Computed values

PBE+U predicts that Cs2LiFeF6 in P-3m1 (on the lattice of Rb2LiFeF6) has a calculated band gap Eg of 3.59 eV.
GFN1-xTB (tight binding) gives Al3PAs2 in #119 (+2.25% uniaxial deformation along [100]) a V/N of 21.7 Å³ per atom.
DFT-PBEsol predicts that ordered Ba0.5Ca0.5TiO3 in #123 has an average electron effective mass of 0.55 mₑ.
DFT-PBEsol gives K2SnCl6 in Fm-3m (at 1 GPa) (remark: without LO-TO splitting) a highest phonon wavenumber at q = 0 (without LO–TO splitting) of 316 cm^-1. In experiments on K2SnCl6 (Fm-3m) at ambient pressure, the highest zone-centre phonon is 322 cm⁻¹ (powder, Raman spectroscopy).
PBE0 predicts that pyrochlore Lu2Ti2O7 in Fd-3m has a calculated smallest direct gap of 5.102 eV.
DFT-PBE gives tetragonal barium dioxide (remark: doubtful) an optical anisotropy Δn (ne − no) of 0.059.
DFT-PBE gives ordered Hf0.75Zr0.25O2 in #115 (-3% (001) biaxial strain, out-of-plane dimension fixed) a hole eff. mass (directional harmonic avg.) of 1.108 mₑ, a strain energy of 40.59 meV/atom and an average of the two in-plane principal stresses (tension taken as positive) of -20.05 GPa.
GFN1-xTB (tight binding) predicts that ordered Ge0.75Si0.25 in #186 (remark: without LO-TO splitting) has a highest phonon wavenumber at q = 0 (without LO–TO splitting) of 323 cm^-1.